Simulation summary

As measured, Cs2S (Pnma) has a volume of 39.93 Å³/atom (diffraction). Within DFT (PBE), caesium sulfide (#225) is found to have a cell volume per atom of 46 Å^3/atom.
Mg4O7Zn3 (#166) was studied in SevenNet-0 (machine-learned potential) (remark: without LO-TO splitting), where its top zone-centre optical mode equals 589 cm⁻¹.
GePb (#216) ([111] axis strained uniaxially by -0.8%) was studied in r²SCAN+rVV10, where its cell volume per atom equals 32 Å^3/atom.
RhRuZn2 (#225) was studied in DFT (PBEsol), where its D(E) averaged from about 0.2 eV below to about 0.2 eV above EF equals 1.326 states/eV per atom, its mean carrier speed at the Fermi energy equals 3.309 10⁵ m/s, its degree of spin polarisation around EF equals -38.18 %, its polycrystalline shear modulus in the Voigt-Reuss-Hill approximation equals 71.63 GPa, its Young's modulus E in the Hill approximation equals 192.4 GPa and its single-crystal elastic constant C11 equals 243.0 GPa.
CdMgS3Zn (#156) ((0001) biaxial strain, ε = +2.4%) was studied in DFT (PBE), where its hole conductivity effective mass (directional harmonic mean) equals 0.506 m0, its strain energy Es equals 8.054 meV atom⁻¹ and its average in-plane stress (σxx + σyy)/2 (tensile > 0) equals 2.405 GPa.
Experimentally, unstrained Ti2N (I41/amd) has a volume of 12.58 Å³/atom (diffraction). delta′-Ti2N (I41/amd) (+0.8% biaxial strain in the (001) plane) was studied in PET-MAD-S 1.6 (machine-learned potential), where its cell volume per atom equals 13 Å^3/atom.
Within TPSS, HfO6Sr2Zr (#83) (remark: doubtful: it includes the strain energy of another functional's geometry) is found to have an E_form of -3.4 eV per atom.
Within DFT (PBEsol), AgCrSeTe (R3m) is found to have a lattice parameter a of 4.303 Å, a lattice constant c of 19.57 Å, a volumetric mass density of 5.817 g/cm³, an average nearest-neighbor distance of 2.450 Å, a minimum first-shell coordination distance d_min of Te of 2.630 Å and a maximum first-shell bond length around tellurium of 2.780 Å.
Within DFT (r2SCAN), Be2Na2O3 (#14) (strained +1.12% in shear between [001] and [010]) is found to have a min. optical phonon freq. at Γ (imag. as negative) of 97.94 cm⁻¹.
NbS4W (#187) ((0001) biaxial strain, ε = +1.5%) was studied in GFN1-xTB (tight binding) (remark: without LO-TO splitting), where its top zone-centre optical mode equals 424 cm⁻¹.
Within SevenNet-0 (machine-learned potential), BaSrHf2O6 (I-42m) is found to have a cell volume per atom of 14 Å^3/atom.
Pt2SSe7Ti2 (#156) was studied in DFT (LDA), where its D(E) averaged from about 0.4 eV below to about 0.4 eV above EF equals 0.322 states/eV per atom.